According to N12-SX, an Al3 As4 In1(11-20) slab [P3m1] (d_slab = 10.2 Å) has an ionization energy of 5.50 eV.
At the LDA level, a Cl6 K1 V1(1 1 0) slab [F-43m] (d_slab = 6.8 Å) shows an electron affinity (EA) of 6.34 eV.
At the r2SCAN level, a neutral calcium-on-palladium antisite (site 2 of 2) in Ca5 Ge1 Pd2 [Fmmm] (32 atoms/cell) shows a density of states N(E) averaged over approximately E_F ± 0.4 eV of 0.555 states/eV per atom.
At the MS1 level, Al2 Au4 La1 Zn1 [R-3m] shows a density of states N(E) averaged over approximately E_F ± 0.4 eV of 0.383 states/eV per atom.
At the N12-SX level, an As2 Ba1 Mg1 Sn1(1 0 0) slab [Cmc21] (d_slab = 9.1 Å) shows a calculated E_g of 0.79 eV.
According to SCAN+rVV10, Au2 Sn1 Sr2 [C2/m] has a density of states N(E) averaged over approximately E_F ± 0.4 eV of 0.308 states/eV per atom.
At the HSE06 level, Au1 Ba1 Ge1 Mg1 Si1 [C2221] shows a calculated E_g of 0.00 eV.
According to HSE06, a Pt4 Si3 Sr2(1 0 0) slab [I-4m2] (d_slab = 4.1 Å) (remark: doubtful: it includes the strain energy of another functional's geometry) has a surface formation energy of 1.07 J/m².
According to LDA, Al1 Be2 Ga1 N6 Si2 [P1] has an excess enthalpy over a mechanical mixture of Cc BeAlSiN3 and Cc BeGaSiN3 of 1.500 meV/atom.
At the evGW0@r2SCAN level, Sn3Ge5SeTe7 [P1] (remark: doubtful) shows a calculated largest spacing between adjacent energy levels near the Fermi level of 0.231 eV and a calculated HOMO-LUMO gap of 0.231 eV.
At the r2SCAN level, an Ir3 Nb1(10-10) slab [P63/mmc] (d_slab = 9.6 Å) shows a work function Φ of 4.57 eV.
According to r2SCAN, substitutional chlorine on the sulfur site (site 1 of 3) in Ba1 Ca1 Ge1 S4 [P21/m] (sublattice concentration 1/16) has an energy of substitution of 0.21 eV.
According to MS0, a neutral Ta vacancy (next to 4 Mo and 4 Ta) in Ta3Mo [Fm-3m] (32-atom cell) has a density of states N(E) averaged over approximately E_F ± 0.4 eV of 0.977 states/eV per atom.
According to r2SCAN, Au2 Pd3 Sr1 [P6/mmm] has a lattice parameter along the a axis of 5.523 angstrom and a lattice parameter c of 4.466 angstrom.
At the r2SCAN0 level, a neutral Se vacancy (5-fold site) in SrLaAgSe3 [Cmcm] (36-atom cell) shows a calculated largest spacing between adjacent energy levels near the Fermi level of 2.302 eV and a calculated HOMO-LUMO gap of 2.302 eV.
According to HSE06, substitutional gallium on the cadmium site in wurtzite CdTe [P63mc] (sublattice concentration 1/18) (remark: doubtful: the moment doesn't fit the electron count, so bands are partly filled on this k-mesh) has a calculated largest spacing between adjacent energy levels near the Fermi level of 0.988 eV, a calculated HOMO-LUMO gap of 0.000 eV, a total spin moment m_s of the cell of 0.750 Bohr magnetons and a maximum local spin moment of 0.191 Bohr magnetons. Experiment gives CdTe (P63mc) a band gap of 1.47 eV (film, UV-Vis absorption).
According to vdW-DF-C09, the (110) surface of Y4IrAg3 [P4/mmm] (9.9 Å film) has a density of states N(E) averaged over approximately E_F ± 0.2 eV of 0.777 states/eV per atom.
At the PBEsol level, CoPtB2 [C2/m] shows a calculated E_g of 0.00 eV.
At the HSE06 level, W substituting for V (7-fold site) in NiV2O6 [Amm2] (1 in 8) (remark: doubtful) shows a calculated largest spacing between adjacent energy levels near the Fermi level of 1.326 eV, a calculated HOMO-LUMO gap of 1.222 eV, a total spin moment m_s of the cell of 7 Bohr magnetons and a maximum local spin moment of 1.717 Bohr magnetons.
According to BLYP, a neutral missing oxygen atom in N1 O2 Ti6 [P-31m] (pure-element reservoirs, 27-atom supercell) (remark: doubtful: it includes the strain energy of another functional's geometry) has an energy of formation of 5.71 eV.
According to SevenNet-l3i5 (machine-learned potential), Al7 Nb5 Ta1 [R3m] has an arithmetic mean of the Voigt and Reuss shear moduli of 58.69 GPa, an E_VRH of 156.6 GPa, a largest normal-mode wavenumber at the simulation cell's Brillouin-zone center of 581.7 cm^-1, an excess enthalpy over a mechanical mixture of R-3m Ta6Al7 and R-3m Nb6Al7 of -6.361 meV/atom, a Poisson's ratio from the Hill-averaged bulk and shear moduli of 0.334 and a polycrystalline longitudinal elastic wave velocity v_l of 6.054 km/s.
At the HSE12s level, Te2 Y1 [P4/nmm] shows a calculated E_g of 0.00 eV.
According to HSE06, a neutral Ti vacancy in Zr5TiZn4 [P4/mmm] (40-atom cell, from the pure elements) (remark: doubtful: it includes the strain energy of another functional's geometry) has an energy of formation of 2.11 eV.
According to HSE06, Br3 Cs3 Cu1 Fr1 [Amm2] has a direction-averaged hole mass m_h (harmonic mean) of 2.063 m₀ and an excess enthalpy over a mechanical mixture of Cmmm Fr4CuBr3 and Cmmm Cs4CuBr3 of -0.167 meV/atom.
At the r2SCAN level, a neutral missing manganese atom (next to 2 Fe, 4 Mn and 8 Ni) in Fe1 Mn4 Ni5 [C2/m] (30 atoms/cell) shows a density of states N(E) averaged over approximately E_F ± 0.4 eV of 0.625 states/eV per atom, a spin polarisation of the electronic states near the Fermi level of -54.15 %, a total spin moment m_s of the cell of 63.63 Bohr magnetons and a maximum local spin moment of 3.795 Bohr magnetons.
At the MACE-MPA-0 (machine-learned potential) level, Ag3 Ni3 Pd2 [C2] shows a v_t (polycrystal) of 2.125 km/s and a Debye temperature from elastic wave velocities of 289.5 K.
According to vdW-DF2, NaLiTe [Pnma] has a calculated lowest direct band-gap energy E_dir of 2.471 eV.
According to LDA, Pb substituting for Al in YCuAl [P31m] (1 in 9) has a density of states N(E) averaged over approximately E_F ± 0.4 eV of 0.570 states/eV per atom.
At the optPBE-vdW level, the (100) surface of Ir4Al [I4/m] (9.0 Å film) shows a density of states N(E) averaged over approximately E_F ± 0.2 eV of 0.987 states/eV per atom.
At the r2SCAN+rVV10 level, an Ir3 Mn1(1 1 1) slab [Pm-3m] (d_slab = 4.4 Å) shows a calculated E_g of 0.00 eV.
At the MACE-MPA-0 (machine-learned potential) level, Au3 Mg2 Ti1 [P4/mmm] shows an arithmetic mean of the Voigt and Reuss shear moduli of 32.54 GPa, an E_VRH of 86.81 GPa, a c11 of 105.2 GPa, a c12 of 70.81 GPa, a c13 of 80.92 GPa and a c33 of 112.0 GPa.
According to r2SCAN, substitutional copper on the zinc site in Be1 S2 Zn1 [I-42d] (sublattice concentration 1/8) has an energy of substitution of 1.95 eV.